Calculated properties

the filling of voids (r²SCAN) gives WO$_{3}$ (space group Pbcm) (element: Li) a Li atoms taken up per formula unit of 0.12.
r²SCAN gives MgSrC$_{4}$ (space group P4$_{2}$/nnm) a calculated band gap of 3.52 eV.
r²SCAN predicts that PbSc$_{3}$B$_{5}$ (space group P$\bar{6}$m2) has a volume of 12.7 Å³/atom.
r²SCAN+rVV10 predicts that CsYTe2 (space group P63/mmc) has a volume of 38.8 Å³/atom.
r²SCAN predicts that Al$_{2}$Ga$_{2}$Rh$_{2}$Mn (space group P4mm) (remark: the magnetic order is undecided) has a magnetic moment of 0.00 μB/atom.
r²SCAN+rVV10 predicts that Cu3ZnRuIr3Te16 (space group R-3) has a formation energy of -0.20 eV/atom.
the study of a defect (r²SCAN, against HSE06's band edges, with one trapped carrier's self-interaction removed) gives the Be$_{\mathrm{Al}}$ defect in Al$_{3}$TlRbCs$_{3}$S$_{8}$ (space group P$\bar{1}$) a dopant's formation energy in mid-gap of 0.67 eV.
r²SCAN gives Zn$_{3}$Ni$_{2}$Si (space group Fd$\bar{3}$m) a formation energy of -0.33 eV/atom.
r²SCAN gives NiW$_{2}$B$_{2}$ (space group Immm) a volume of 10.2 Å³/atom.
r²SCAN gives the (001) facet of Al$_{2}$Cu$_{2}$Ca$_{3}$O$_{5}$S$_{2}$ (space group I4/mmm) a surface energy of 1.05 J/m2.
r²SCAN+rVV10 predicts that RbCuO2 (space group Cmcm) has a calculated band gap of 1.32 eV.
r²SCAN predicts that MoSc$_{2}$Si$_{2}$ (space group Immm) has a shear modulus of 70 GPa and a Young's modulus of 176 GPa.
r²SCAN+rVV10 gives the (321) surface of Ba4Sb2Te (space group I-42d) a surface energy of 0.63 J/m2.
r²SCAN gives Ru3Ir (space group P63/mmc) a bulk modulus of 353 GPa.
Measurements on HoO3H3 (P63/m) find a net moment of 1.09 μB/atom (along c, by magnetisation measurements, on a single crystal). r²SCAN predicts that hexagonal HoO$_{3}$H$_{3}$ (remark: 4f moments left out) has a magnetic moment of 0.00 μB/atom.
band alignment (HSE06, as a correction to r²SCAN) predicts that the (001) surface of GaNbO4 (space group C2/m) has a barrier for electrons from cubic SiC by HSE06 of 1.35 eV, a barrier for holes from cubic SiC by HSE06 of 1.64 eV and a limiting barrier from cubic SiC by HSE06 at the most stable face of 1.35 eV.